Task: estimate the LDA result for MgCdSe2 (I-42d).
Answer: volume 26.2 Å³/atom

Task: estimate the r²SCAN result for LaLuAg2Cu2Zn6 (Imm2).
Answer: volume 17.2 Å³/atom

Q: What does vdW-DF2 give for ZnLiCl3 (Cmc21)?
A: The volume is 23.3 Å³/atom.

Task: estimate the HSE06 result for VRuIrGa (F-43m).
Answer: volume 13.5 Å³/atom

Task: estimate the HSE06 result for ZnLaMg4 (P4/mmm).
Answer: volume 23.9 Å³/atom

Task: estimate the r²SCAN+rVV10 result for WMgSe4 (C2/c).
Answer: volume 24.9 Å³/atom

As measured, unstrained ZrC (Fm-3m) has a volume of 12.98 Å³/atom (298 K, diffraction).
Task: estimate the rev-vdW-DF2 result for cubic ZrC (+1% uniaxial strain along [111]).
Answer: volume 13.0 Å³/atom

When TeO3 (R-3c) is measured, the volume is 11.35 Å³/atom (diffraction).
Task: estimate the HSE06 result for TeO3 (R-3c).
Answer: volume 11.5 Å³/atom

Task: estimate the GGA-PBEsol result for W2IrCuAl2 (F222).
Answer: volume 14.8 Å³/atom

Q: What does GGA-PBEsol give for Hg4O2TeS (Cm)?
A: The volume is 21.7 Å³/atom.

Q: What does PET-OMAD-S (machine-learned potential) give for IrRuNbMg (F-43m)?
A: The volume is 15.0 Å³/atom.

As measured, TiNI (Pmmn) has a volume of 20.68 Å³/atom (diffraction).
Task: estimate the vdW-DF2 result for TiNI (P4/nmm).
Answer: volume 21.8 Å³/atom

Q: What does GGA-PBEsol give for TiZr2SiO8 (Imm2)?
A: The volume is 10.9 Å³/atom.

Experimentally, unstrained TiSi2 (Fddd) has a volume of 14.14 Å³/atom (diffraction).
Task: estimate the r²SCAN result for C49 TiSi2 (Cmcm) (+4.5% uniaxial strain along [001]).
Answer: volume 14.5 Å³/atom

Task: estimate the r²SCAN result for HgSrKP (F-43m).
Answer: volume 28.4 Å³/atom

Q: What does r²SCAN+rVV10 give for Ni2Pt2V (C2/m)?
A: The volume is 12.7 Å³/atom.